formula & symmetry & theory & remark & energy of formation [eV/atom] & experimental value \\
\hline
Al2 Sc1 Si1 & I-4m2, No. 119 & HSE & doubtful: it includes the strain energy of another functional's geometry & -0.41 & - \\
Cu2GeSe3 (copper germanium selenide) & Cmc21, No. 36 & SevenNet-l3i5 (machine-learned potential) & - & -0.24 & Cu2GeSe3 (Cc): formation enthalpy = -173.9 kJ/mol (powder, 298 K, EMF with a solid Cu+ electrolyte) \\
Fr1 O2 Y1 & P63/mmc, No. 194 & HSE & - & -2.61 & - \\
Mn1 S4 Ti1 & P2/m, No. 10 & LDA & doubtful: it includes the strain energy of another functional's geometry & -0.96 & - \\
Ba1 Ge1 O4 Sr1 & P21/m, No. 11 & LDA & doubtful: it includes the strain energy of another functional's geometry & -2.81 & - \\
As3 Ca3 Cu6 P1 Sb2 & P31m, No. 157 & MACE-MPA-0 (machine-learned potential) & - & -0.40 & - \\
Ni1 Ru1 Sc2 & Fm-3m, No. 225 & GGA-PBEsol & - & -0.55 & - \\
As1 P3 & Cm, No. 8 & rVV10 & - & 0.06 & - \\
As1 Cs2 P1 S6 & Imm2, No. 44 & r²SCAN & - & -0.75 & - \\
SnS (tin monosulfide) & P4/nmm, No. 129 & LDA & doubtful: it includes the strain energy of another functional's geometry & -0.52 & SnS (Pnma): formation enthalpy = -0.518 eV/atom (298 K) \\
Au4 In2 Sb1 Sn1 & Pmm2, No. 25 & HSE & - & -0.12 & - \\
Cu5 Pd6 V1 & Cmmm, No. 65 & r2SCAN+SOC & doubtful: it includes the strain energy of another functional's geometry & -0.17 & - \\